Calculated properties

r²SCAN+rVV10 predicts that NaTlAl2Cl8 (space group R-3) has a gap slope with pressure of 91.1 meV/GPa, a calculated gap slope with log volume of -1.63 eV, a calculated least direct gap slope with log volume of -1.58 eV and a hydrostatic bulk modulus of 17.9 GPa.

r²SCAN+rVV10 predicts that C34H44 (space group #2) has a gap slope with pressure of -100 meV/GPa, a calculated gap slope with log volume of 1.09 eV, a calculated least direct gap slope with log volume of 1.09 eV and a hydrostatic bulk modulus of 10.9 GPa.

r2SCAN predicts that Pb6(Te2O6)(TeO3)2Br4 (space group #12) has a gap slope with pressure of -22.3 meV/GPa, a calculated gap slope with log volume of 0.83 eV, a calculated least direct gap slope with log volume of 0.85 eV and a hydrostatic bulk modulus of 37.0 GPa.

r²SCAN+rVV10 predicts that VSbSe3 (space group #62) has a gap slope with pressure of 1.3 meV/GPa, a calculated gap slope with log volume of -0.04 eV, a calculated least direct gap slope with log volume of -0.16 eV, a log moment slope with log volume of 0.21 and a hydrostatic bulk modulus of 32.9 GPa.

r2SCAN gives KVO2(HPO4) (space group Pbca) a gap slope with pressure of 11.4 meV/GPa, a calculated gap slope with log volume of -0.32 eV, a calculated least direct gap slope with log volume of -0.32 eV and a hydrostatic bulk modulus of 28.4 GPa.

r²SCAN+rVV10 predicts that C31H32BrN3O3 (space group P1) has a gap slope with pressure of -86.2 meV/GPa, a calculated gap slope with log volume of 0.98 eV, a calculated least direct gap slope with log volume of 0.92 eV and a hydrostatic bulk modulus of 11.4 GPa.

As measured, LaH3 (Fm-3m) has a bulk modulus of 90 GPa. r2SCAN predicts that cubic LaH3 has a gap slope with pressure of -21.3 meV/GPa, a calculated gap slope with log volume of 1.73 eV, a calculated least direct gap slope with log volume of 1.36 eV and a hydrostatic bulk modulus of 81.2 GPa.

r2SCAN gives CuSb(PO4)2 (space group #11) a gap slope with pressure of 1.6 meV/GPa, a calculated gap slope with log volume of -0.06 eV, a calculated least direct gap slope with log volume of 0.24 eV, a log moment slope with log volume of -0.42 and a hydrostatic bulk modulus of 35.5 GPa.

r²SCAN+U gives Ba3Mo2O2(PO4)4 (space group #2) a gap slope with pressure of -13.9 meV/GPa, a calculated gap slope with log volume of 0.65 eV, a calculated least direct gap slope with log volume of 0.59 eV, a log moment slope with log volume of 0.07 and a hydrostatic bulk modulus of 46.8 GPa.

r²SCAN+U gives TiVMo2O6 (space group #146) a gap slope with pressure of -8.4 meV/GPa, a calculated gap slope with log volume of 1.63 eV, a calculated least direct gap slope with log volume of 2.01 eV, a log moment slope with log volume of 0.41 and a hydrostatic bulk modulus of 194 GPa.

r2SCAN gives BiCuTeO6 (space group P2/c) a gap slope with pressure of -24.7 meV/GPa, a calculated gap slope with log volume of 1.31 eV, a calculated least direct gap slope with log volume of 1.29 eV, a log moment slope with log volume of 0.29 and a hydrostatic bulk modulus of 53.2 GPa.

r2SCAN gives Ba6SrZr(BO3)6 (space group #148) a gap slope with pressure of 35.0 meV/GPa, a calculated gap slope with log volume of -2.38 eV, a calculated least direct gap slope with log volume of -1.66 eV and a hydrostatic bulk modulus of 68.0 GPa.

r2SCAN predicts that LuScO3 (space group #185) has a gap slope with pressure of -3.1 meV/GPa, a calculated gap slope with log volume of 0.52 eV, a calculated least direct gap slope with log volume of 0.52 eV and a hydrostatic bulk modulus of 168 GPa.

r2SCAN predicts that Sr2AgIrO6 (space group P-1) has a gap slope with pressure of -5.6 meV/GPa, a calculated gap slope with log volume of 0.52 eV, a calculated least direct gap slope with log volume of -0.13 eV, a log moment slope with log volume of 0.33 and a hydrostatic bulk modulus of 92.4 GPa.

r2SCAN predicts that BiMgVO5 (space group #14) has a gap slope with pressure of 1.2 meV/GPa, a calculated gap slope with log volume of -0.09 eV, a calculated least direct gap slope with log volume of 0.13 eV and a hydrostatic bulk modulus of 77.6 GPa.

r2SCAN predicts that YAgHfS4 (space group #74) has a gap slope with pressure of -48.3 meV/GPa, a calculated gap slope with log volume of 3.27 eV, a calculated least direct gap slope with log volume of 3.27 eV and a hydrostatic bulk modulus of 67.7 GPa.

r2SCAN gives PdSnF6 (space group #148) a gap slope with pressure of 27.4 meV/GPa, a calculated gap slope with log volume of -0.66 eV, a calculated least direct gap slope with log volume of -0.77 eV, a log moment slope with log volume of -0.05 and a hydrostatic bulk modulus of 24.2 GPa.

r2SCAN predicts that Pb5Zr3Ti2O15 (space group #160) has a gap slope with pressure of -7.4 meV/GPa, a calculated gap slope with log volume of 0.93 eV, a calculated least direct gap slope with log volume of 0.80 eV and a hydrostatic bulk modulus of 125 GPa.

r2SCAN gives Gd4Al4O11 (space group #6) a gap slope with pressure of 6.1 meV/GPa, a calculated gap slope with log volume of -1.10 eV, a calculated least direct gap slope with log volume of -1.04 eV, a log moment slope with log volume of 0.02 and a hydrostatic bulk modulus of 180 GPa.

r²SCAN+rVV10 predicts that C10H8I2N2O2Pb (space group #15) has a gap slope with pressure of 34.1 meV/GPa, a calculated gap slope with log volume of -0.43 eV, a calculated least direct gap slope with log volume of -0.43 eV and a hydrostatic bulk modulus of 12.6 GPa.

r²SCAN+rVV10 predicts that BaIn2Te4 (space group #66) has a gap slope with pressure of -51.5 meV/GPa, a calculated gap slope with log volume of 1.21 eV, a calculated least direct gap slope with log volume of 0.63 eV and a hydrostatic bulk modulus of 23.5 GPa.

r²SCAN+rVV10 predicts that NaDySe2 (space group R-3m) (remark: 4f levels left out) has a gap slope with pressure of -53.4 meV/GPa, a calculated gap slope with log volume of 2.34 eV, a calculated least direct gap slope with log volume of 1.35 eV and a hydrostatic bulk modulus of 43.9 GPa.

r²SCAN+rVV10 predicts that C6H6I2N2O (space group #2) has a gap slope with pressure of -38.9 meV/GPa, a calculated gap slope with log volume of 0.48 eV, a calculated least direct gap slope with log volume of 0.68 eV and a hydrostatic bulk modulus of 12.4 GPa.

r²SCAN+rVV10 predicts that Cu(SCN)2 (space group #2) has a gap slope with pressure of -86.9 meV/GPa, a calculated gap slope with log volume of 1.41 eV, a calculated least direct gap slope with log volume of 1.17 eV, a log moment slope with log volume of 0.16 and a hydrostatic bulk modulus of 16.2 GPa.

r²SCAN+rVV10 gives HgC12N6H8Br2 (space group P-1) a gap slope with pressure of -121 meV/GPa, a calculated gap slope with log volume of 1.52 eV, a calculated least direct gap slope with log volume of 1.50 eV and a hydrostatic bulk modulus of 12.6 GPa.

r2SCAN predicts that Mg4VN4 (space group #2) has a gap slope with pressure of 2.5 meV/GPa, a calculated gap slope with log volume of -0.33 eV, a calculated least direct gap slope with log volume of -0.68 eV, a log moment slope with log volume of 0.92 and a hydrostatic bulk modulus of 134 GPa.

r²SCAN+rVV10 predicts that Sr6Te5Se (space group #12) has a gap slope with pressure of -66.2 meV/GPa, a calculated gap slope with log volume of 2.51 eV, a calculated least direct gap slope with log volume of 1.71 eV and a hydrostatic bulk modulus of 37.9 GPa.

r2SCAN gives Ba3SrP2N6 (space group #164) a gap slope with pressure of 41.6 meV/GPa, a calculated gap slope with log volume of -2.74 eV, a calculated least direct gap slope with log volume of -2.74 eV and a hydrostatic bulk modulus of 65.8 GPa.

r²SCAN+rVV10 gives Co(C4H6N8)(N3)2 (space group #2) a gap slope with pressure of -53.4 meV/GPa, a calculated gap slope with log volume of 1.27 eV, a calculated least direct gap slope with log volume of 0.91 eV, a log moment slope with log volume of -0.03 and a hydrostatic bulk modulus of 23.7 GPa.

r2SCAN gives Ba3MoO6 (space group P21/c) a gap slope with pressure of 12.9 meV/GPa, a calculated gap slope with log volume of -1.33 eV, a calculated least direct gap slope with log volume of -1.60 eV and a hydrostatic bulk modulus of 103 GPa.

r²SCAN+rVV10 gives K6Si2OS6 (space group P21/c) a gap slope with pressure of 179 meV/GPa, a calculated gap slope with log volume of -4.47 eV, a calculated least direct gap slope with log volume of -4.47 eV and a hydrostatic bulk modulus of 24.9 GPa.

In the lab, GeV4S8 (F-43m) shows a bulk modulus of 105 GPa (give or take 4, at room temperature, by x-ray diffraction under pressure, on a powder). r2SCAN predicts that GeV4S8 (space group I-4m2) has a gap slope with pressure of -17.0 meV/GPa, a calculated gap slope with log volume of 1.08 eV, a calculated least direct gap slope with log volume of 0.99 eV, a log moment slope with log volume of 1.31 and a hydrostatic bulk modulus of 63.3 GPa.